Calculated properties

## trigonal ordered In0.5Ga0.5Sb in P3m1, no. 156
PBE results
lowest zone-centre optic mode frequency (negative when imaginary): 32.81 cm⁻¹

## carobbiite (potassium fluoride), under uniaxial strain of +1% in the [111] direction
PBEsol results
lowest zone-centre optic mode frequency (negative when imaginary): 181.1 cm⁻¹
relative permittivity ε_r (electronic contribution, averaged over directions): 2.017
long-wavelength index of refraction (isotropic average): 1.420
extraordinary minus ordinary refractive index: 0.000
observed: unstrained KF (Fm-3m): electronic permittivity 1.85; unstrained KF (cubic, Fm-3m): refractive index 1.35 (at 589 nm)

## orthorhombic PSe2F in Amm2, no. 38
PET-MAD-S 1.6 (machine-learned potential) results
lowest zone-centre optic mode frequency (negative when imaginary): -482.3 cm⁻¹

## wurtzite beryllium oxide in P63mc, no. 186, +1.2% isotropic strain within the (0001) plane
PBE results
lowest zone-centre optic mode frequency (negative when imaginary): 329.8 cm⁻¹
relative permittivity ε_r (electronic contribution, averaged over directions): 3.100
observed: unstrained BeO (P63mc): electronic permittivity 3 (optical dielectric constant)

## cubic BaMgFeH6 in F-43m, no. 216
SevenNet-0 (machine-learned potential) results
lowest zone-centre optic mode frequency (negative when imaginary): -587.2 cm⁻¹

## Cu4Br3Cl in Pm-3m
PET-MAD-S 1.6 (machine-learned potential) results
lowest zone-centre optic mode frequency (negative when imaginary): -66.29 cm⁻¹

## L21 MnFe2Ge
SevenNet-0 (machine-learned potential) results
remark: not the ground state
lowest zone-centre optic mode frequency (negative when imaginary): 161.4 cm⁻¹

## Zn2SSe in P-4m2, -0.75% biaxial strain in the (110) plane
PBE results
lowest zone-centre optic mode frequency (negative when imaginary): 78.49 cm⁻¹
relative permittivity ε_r (electronic contribution, averaged over directions): 6.600
long-wavelength index of refraction (isotropic average): 2.569

## W2MoSi6 in C222, +2.4% biaxial strain in the (100) plane, other dimensions held
PBEsol results
lowest zone-centre optic mode frequency (negative when imaginary): 141.1 cm⁻¹

## SnSi3CGe3 in Cm
MACE-MPA-0 (machine-learned potential) results
lowest zone-centre optic mode frequency (negative when imaginary): 72.42 cm⁻¹

## WC-type niobium nitride, uniaxially strained by +3% along [1-100], zero transverse strain
PET-MAD-S 1.6 (machine-learned potential) results
lowest zone-centre optic mode frequency (negative when imaginary): 484.1 cm⁻¹

## monoclinic ordered Zn0.5Hg0.5Se0.25Te0.75 in Cm, no. 8
Stillinger-Weber (force field) results
lowest zone-centre optic mode frequency (negative when imaginary): 38.80 cm⁻¹

## MnFe2Pd3Ni6 in Pmm2
PET-OMat-S (machine-learned potential) results
lowest zone-centre optic mode frequency (negative when imaginary): 87.69 cm⁻¹

## tetragonal HfMn4Al8 in I4/mmm, no. 139
MACE-MPA-0 (machine-learned potential) results
lowest zone-centre optic mode frequency (negative when imaginary): 66.10 cm⁻¹

## Ba4Ta2O9 in P63/m
PET-OMAD-S (machine-learned potential) results
lowest zone-centre optic mode frequency (negative when imaginary): 34.52 cm⁻¹

## trigonal LaScO3 (lanthanum scandate) in P3m1, no. 156
PBEsol results
lowest zone-centre optic mode frequency (negative when imaginary): 133.7 cm⁻¹